| Formula | Symmetry | Case | measured | Functional | Calculated direct gap Eg,dir [eV] |
|---|---|---|---|---|---|
| ordered Cd0.25Zn0.75O | P-4m2, tetragonal | -0.5% uniaxial strain along [001] | Cd0.25Zn0.75O (alloy, P63mc): band gap 2.46 eV (film, near-band-edge luminescence) | r2SCANh | 1.503 |
| ZnSiO3 | R32, rhombohedral | - | - | HISS | 6.981 |
| AgHg2InS4 | I-42m, tetragonal | +1% uniaxial strain along [001] | - | r2SCAN | 0.260 |
| KMg4Sb3 | P4/mmm | - | - | HSE06 | 1.498 |
| CsMgI3 | P63/mmc | - | band gap 4.8 eV (CsNiCl3 type, approximate value) | HSE06 | 4.408 |
| KAuF6 | R-3, rhombohedral | - | - | r2SCAN | 2.817 |
| BiSbO4 | I41/a | - | - | HSE06 | 3.847 |
| YZnPO | R-3m | - | - | r2SCAN-L | 1.585 |